Calculated properties

Crystal & Symmetry & Case & Theory & Volume per atom [Å³/atom] & measured \\
\hline
TiIrPd$_2$Si$_4$ & Pm, monoclinic & biaxial ε$_∥$ = +1%, (001) plane & PBEsol & 14 & - \\
ReO3-type WO$_3$ & - & biaxial ε$_∥$ = +0.8%, (111) plane & PBE & 14 & unstrained WO3 (P21/c): volume = 13.24 Å³/atom (diffraction) \\